Computed values

CoPt3Ni4 in C2/m
functional: DFT-r2SCAN
E_form: -0.07 eV per atom

Cu2InGaO4 in P-6m2
functional: BEEF-vdW
remark: doubtful
harmonic mean of the directional hole effective masses: 3.271 m₀

LaPt2Ge2 (lanthanum platinum germanide) in P4/nmm
functional: DFT-r2SCAN
remark: doubtful: it includes the strain energy of another functional's geometry
E_form: -1.05 eV per atom

NaCdI3 (sodium cadmium iodide) in R-3, +1% isotropic strain within the (0001) plane
functional: GLLB-SC
remark: doubtful
harmonic mean of the directional hole effective masses: 1.159 m₀

CaNiO3 (calcium nickel oxide) in Pm-3m
functional: DFT-PBEsol
remark: doubtful
magnetization M: 0.16 Bohr magnetons per atom

Ta-Cu compound Ta5Cu in C2/m
functional: DFT-r2SCAN
E_form: 0.17 eV per atom

Co in I4/mmm
functional: DFT-PBEsol
mean NN distance: 2.406 Å
a-axis lattice constant: 2.845 Å
unit-cell parameter c: 2.640 Å
mean distance between the cobalt site and the 14 closest atoms: 2.565 Å
measured: Co (bct (tetragonally distorted bcc), I4/mmm): a = 2.87, c = 2.792 Å (pseudomorphic strained film on Fe(001), up to 15 A thick, quantitative LEED)

ordered CuInTe1.5S0.5 in C2
functional: DFT (LDA)
remark: doubtful: the gap is so narrow that the bands may be crossed or inverted
theoretical band gap: 0.05 eV

tetrataenite (NiFe)
functional: DFT-PBEsol
a-axis lattice constant: 2.467 Å
unit-cell parameter c: 3.534 Å
crystal density: 8.844 g/cm3
mean NN distance: 2.467 Å
shortest Ni–neighbor distance in the first coordination shell: 2.467 Å
longest Ni–neighbour distance in the first coordination sphere: 2.483 Å
measured: a = 2.533, c = 3.582 Å (tetrataenite, X-ray diffraction); NiFe (tetrataenite, P4/mmm): density = 8.28 g/cm³

Ti (titanium) in Pm-3n
functional: DFT-PBEsol
V/N: 16.7 Å³ per atom
measured: Ti (P63/mmc): volume = 17.66 Å³/atom (diffraction)

NpAsSe in P4/nmm
functional: DFT-PBEsol
a-axis lattice constant: 3.911 Å
unit-cell parameter c: 8.170 Å
crystal density: 10.39 g/cm3
mean NN distance: 2.821 Å
measured: a = 3.972, c = 8.584 Å (ZrSiS type)

Ba2AlSnAs (barium aluminum tin arsenide) in P2_1/m
functional: DFT-PBEsol
V/N: 34.8 Å³ per atom